Computed values

1. Ba3HfTi2O9 in Pmm2, #25, biaxially strained by -2.4% in the (100) plane: DFT (PBE) lattice constant a 4.148 Å, lattice constant b 11.84 Å, lattice constant c 4.082 Å, density 6.876 g/cm³, mean distance to the nearest neighbour 2.118 Å, shortest distance from Ba to its first shell of neighbours 2.768 Å
2. Bi3SbSe2Te4, nanosheet, under an in-plane biaxial strain of +1.5%: DFT (PBEsol) calculated band gap 0.75 eV
3. In2PbGeO4 in P-3m1, at 4 GPa: DFT (LDA) volume 14.8 Å³ per atom
4. ScBiO2Se in I4mm: GW (G₀W₀@PBE) calculated band gap 2.03 eV
5. HfWO5 in I4mm, #107: DFT (LDA) calculated band gap 1.44 eV
6. MnFeNi in Cm, #8, [010] axis strained uniaxially by -1.5%: DFT (PBE) longest distance from Fe to its first shell of neighbours 2.537 Å, mean transverse strain 0.292 %
7. gallium(III) arsenide in F-43m, #216, using the GaP cell parameters: DFT (PBEsol) mean distance to the nearest neighbour 2.355 Å, mean distance from the As site to its 4 nearest neighbours 2.355 Å
8. Cd2HgS2Se in P3m1, at 0.5 GPa: WC (remark: doubtful: the gap is so narrow that the bands may be crossed or inverted) calculated smallest direct gap 0.056 eV
9. Al5GaSb6 in P31m, #157: DFT (PBE) elastic Debye temperature 273.7 K
10. InGa2AlO6 in Cm, #8, biaxially strained by +1.6% in the (001) plane: DFT (PBE) volume 11.8 Å³ per atom
11. LaScAl2O6 in R32, #155: AM05 (remark: doubtful: it includes the strain energy of another functional's geometry) formation energy -3.26 eV per atom
12. TaWS3Se, nanosheet, -2% in-plane uniaxial strain perpendicular to the shortest lattice vector: DFT (PBEsol) transverse strain in the plane 0.530 %
13. MnCu2In in Fm-3m: DFT (r2SCAN) density of states within about 0.2 eV of the Fermi level 0.325 states/eV per atom, mean Fermi velocity 8.434 10⁵ m/s, spin polarisation near the Fermi level -19.70 %, largest spin moment on one atom 3.878 μB
14. cadmium germanium diphosphide chalcopyrite, [100] axis strained uniaxially by -1.5%: PET-MAD-S 1.6+D3(BJ) (machine-learned potential) energy relative to the unstrained cell 1.019 meV/atom, uniaxial stress, positive in tension -0.935 GPa
15. Ga3YN4 in P-43m, #215: DFT (PBEsol) shear modulus (Hill average) 55.88 GPa, Young's modulus (Hill average) 150.0 GPa, elastic constant C11 209.3 GPa, elastic constant C12 132.7 GPa, elastic constant C44 71.95 GPa
16. PdTaNbSe6 in Cm, #8: r2SCAN+rVV10 density of states within about 0.2 eV of the Fermi level 0.140 states/eV per atom
17. β-strontium carbodiimide: optB88-vdW volume 17.4 Å³ per atom; vs experiment: volume = 17.12 Å³/atom (293 K, diffraction)
18. Cu2ZnSnSe4 in I-42m: DFT (r2SCAN) volume 23.1 Å³ per atom; vs experiment: volume = 22.93 Å³/atom (diffraction)
19. RhPtAl2 in P4/mmm, #123, using the RhNiAl2 cell parameters: PET-OMat-S (machine-learned potential) elastic constant C11 277.2 GPa, elastic constant C12 275.6 GPa, elastic constant C13 301.9 GPa, elastic constant C33 250.3 GPa, elastic constant C44 135.1 GPa
20. CsLiWO4 in I-4: DFT (LDA) formation energy -2.52 eV per atom
21. anhydrous lithium hydroxide in R3m, #160, [0001] axis strained uniaxially by -1.5%: DFT (PBEsol) calculated smallest direct gap 4.760 eV
22. MgY4ScFe2 in R-3m, #166, using the MgY4ScOs2 cell parameters: DFT (LDA) density of states within about 0.2 eV of the Fermi level 1.293 states/eV per atom, spin polarisation near the Fermi level -31.01 %, largest spin moment on one atom 1.104 μB
23. LiYZn4Ge4 in P4mm, #99: DFT (PBEsol) volume 18.2 Å³ per atom
24. GePb2C2 in R3m, #160: DFT (PBEsol) formation energy 0.87 eV per atom